PBEsol+D3 predicts that β-HgS (F-43m) has a theoretical VBM–CBM gap of 0.00 eV. Experimentally, HgS (F-43m) has an optical gap of 0.54 eV (film, absorption edge from transmission and reflection).
r2SCAN meta-GGA predicts that YNaSeTe (#160) (on the lattice of NaBiSeTe) has an average distance from each atom to its closest neighbor of 3.023 Å and a mean distance between the yttrium site and the 6 closest atoms of 3.011 Å.
r2SCAN meta-GGA predicts that MoTa2Si (#131) has a formation enthalpy of -0.36 eV/atom.
optB86b-vdW predicts that Hf5In (P-62m) has a formation enthalpy of -0.07 eV/atom.
DFT (PBEsol) predicts that Ru2LaGeP (#107) (-1% biaxial strain in the (001) plane) (remark: without LO-TO splitting) has a top zone-centre optical mode of 380 cm⁻¹.
DFT (PBEsol) predicts that Sn2CuAu2Ni (#71) (+2.25% uniaxial strain along [001], other dimensions held) has a lowest q = 0 optical phonon frequency ν_opt (minus sign if imaginary) of 49.64 cm⁻¹.
DFT (PBEsol) predicts that ordered Mg2In0.5Ga0.5PN4 (#6) (remark: without LO-TO splitting) has a top zone-centre optical mode of 920 cm⁻¹.
PET-OMat-S (machine-learned potential) predicts that Hg3Cd3S2Se4 (#156) (remark: without LO-TO splitting) has a top zone-centre optical mode of 259 cm⁻¹.
HSE06 hybrid DFT predicts that tellurium (#152) (+1.5% shear strain between [0001] and [1-100]) has an average distance from each atom to its closest neighbor of 2.792 Å, a shortest bond length from Te to its first coordination sphere of 2.791 Å and a distance from tellurium to the furthest atom in its first coordination sphere of 2.795 Å.
AM05 gives Zn2SrF6 (#12) (remark: doubtful: it includes the strain energy of another functional's geometry) a formation enthalpy of -2.90 eV/atom.
r2SCAN meta-GGA gives SnZrO4 (#65) a static k value of 18.4.
r2SCAN meta-GGA gives Cu2SrSiSe2Te2 (#5) (remark: without LO-TO splitting) a top zone-centre optical mode of 398 cm⁻¹.
DFT (PBEsol) gives ordered Cs1.5Rb0.5CuAs0.5P0.5 (#6) a formation enthalpy of -0.30 eV/atom.
DFT (PBEsol) predicts that RbBrF2 (#194) (-2% biaxial strain in the (0001) plane) has a theoretical VBM–CBM gap of 2.71 eV.
DFT-LDA predicts that Ag2Ga2GeO6 (C2/m) (at 6 GPa) has a V/N of 11.7 Å³/atom.
PET-MAD-S 1.6 (machine-learned potential) predicts that MoTa2Nb (#225) has a V/N of 17.5 Å³/atom.
DFT (PBEsol) gives AgYSrSe3 (#12) a V/N of 25.1 Å³/atom.
PBEsol+D3(BJ) gives LaSF (P63/mmc) a relative total energy (P4/nmm phase taken as zero) of 40.46 meV atom⁻¹.
HSE06 hybrid DFT predicts that trinickel silicide (#194) (remark: doubtful: it includes the strain energy of another functional's geometry) has a relative total energy (Pm-3m phase taken as zero) of 29.40 meV atom⁻¹.
vdW-DF-cx gives MgFe2O3 (Immm) a magnetic moment of 1.33 μB/atom.
HSE06+D3(BJ) gives VWS3Se (#156) a V/N of 17.1 Å³/atom.
vdW-DF3-opt1 predicts that rock-salt magnesium selenide has a largest normal-mode wavenumber at the simulation cell's Brillouin-zone center of 322.9 cm⁻¹.
r2SCAN+SOC gives TaNbAu (P4/nmm) a formation enthalpy of -0.15 eV/atom.
HSE06 hybrid DFT predicts that Ga2In4P3As3 (#156) (remark: without LO-TO splitting) has a top zone-centre optical mode of 369 cm⁻¹.